crystal & space group & theory & remark & result & experimental value \\
\hline
orthorhombic Bi$_2$O$_6$Te & Cmce & hybrid DFT (HSE06) & - & calculated min. direct gap 2.86 eV & - \\
HgCd2F6 & Immm & hybrid DFT (HSE06) & - & calculated min. direct gap 4.06 eV & - \\
monoclinic O$_7$P$_2$Zn$_2$ & P2$_1$/c & DFT (r2SCAN) & - & calculated min. direct gap 4.90 eV & - \\
monoclinic barium tin iodide BaSnI$_4$ & C2/m & hybrid DFT (HSE06) & - & calculated min. direct gap 3.19 eV & - \\
tetragonal sodium barium hydride NaBa$_2$H$_5$ & I4mm & DFT (r2SCAN) & - & calculated min. direct gap 2.51 eV & - \\
alpha′-Ga$_2$S$_3$ & Cc & hybrid DFT (HSE06) & - & calculated min. direct gap 2.98 eV & optical gap 3.44 eV (α, monoclinic) \\
rhombohedral F$_6$SbTl & R$\bar{3}$ & hybrid DFT (HSE06) & - & calculated min. direct gap 5.68 eV; calculated energy gap including spin-orbit interaction 5.41 eV & - \\
monoclinic potassium tungsten oxide K$_2$WO$_4$ & C2/m & DFT (r2SCAN) & - & calculated min. direct gap 5.43 eV & - \\
rhombohedral F$_2$O$_2$U & R$\bar{3}$m & HSE06+D3 & - & calculated min. direct gap 5.11 eV; theoretical density 6.63 g cm⁻³; energy relative to competing phases -152 meV atom⁻¹ & density 6.37 g/cm³ (computed from X-ray data) \\
cubic perovskite BaO$_3$Zr & - & hybrid DFT (HSE06) & - & calculated min. direct gap 4.98 eV & smallest direct gap 5.3 eV (cubic perovskite, Γ-Γ) \\
orthorhombic potassium aluminum sulfide K$_5$AlS$_4$ & I222 & hybrid DFT (HSE06) & - & calculated min. direct gap 3.49 eV & - \\
I-Cu$_2$S$_4$W & - & DFT (r2SCAN) & - & calculated min. direct gap 2.03 eV & - \\
PbAl2Te4 & I-42m & HSE06+D3 & - & calculated min. direct gap 1.93 eV; theoretical density 5.23 g cm⁻³; energy relative to competing phases 151 meV atom⁻¹ & - \\
tetragonal CdCl$_2$F$_4$Pb$_2$ & I4/mmm & r2SCAN+rVV10 & - & calculated min. direct gap 3.24 eV & - \\
tetragonal ClHoO & P4/nmm & hybrid DFT (HSE06) & 4f levels left out & calculated min. direct gap 6.55 eV & - \\
tetragonal Cl$_2$FNbO & P$\bar{4}$2$_1$m & hybrid DFT (HSE06) & - & calculated min. direct gap 4.15 eV & - \\
tetragonal lithium palladium fluoride Li$_2$PdF$_4$ & I4/m & hybrid DFT (HSE06) & - & calculated min. direct gap 4.24 eV & - \\
LaSCl & R-3m & r2SCAN+rVV10 & - & calculated min. direct gap 3.24 eV & - \\
Ba2SrTeO6 & C2/m & hybrid DFT (HSE06) & - & calculated min. direct gap 5.35 eV & - \\
orthorhombic LaLiS$_4$Si & Ama2 & hybrid DFT (HSE06) & - & calculated min. direct gap 3.55 eV & band gap 3.71 eV \\
monoclinic Ba$_5$O$_{11}$Te$_2$ & C2/m & hybrid DFT (HSE06) & - & calculated min. direct gap 4.16 eV & - \\
orthorhombic thallium gallium sulfide Tl$_3$GaS$_3$ & Cmc2$_1$ & hybrid DFT (HSE06) & - & calculated min. direct gap 1.86 eV & - \\
hexagonal NeS$_2$W & P$\bar{6}$m2 & r2SCAN+rVV10 & - & calculated min. direct gap 1.98 eV & - \\
InIO5 & C2/c & HSE06+D3 & - & calculated min. direct gap 2.55 eV; theoretical density 6.33 g cm⁻³ & - \\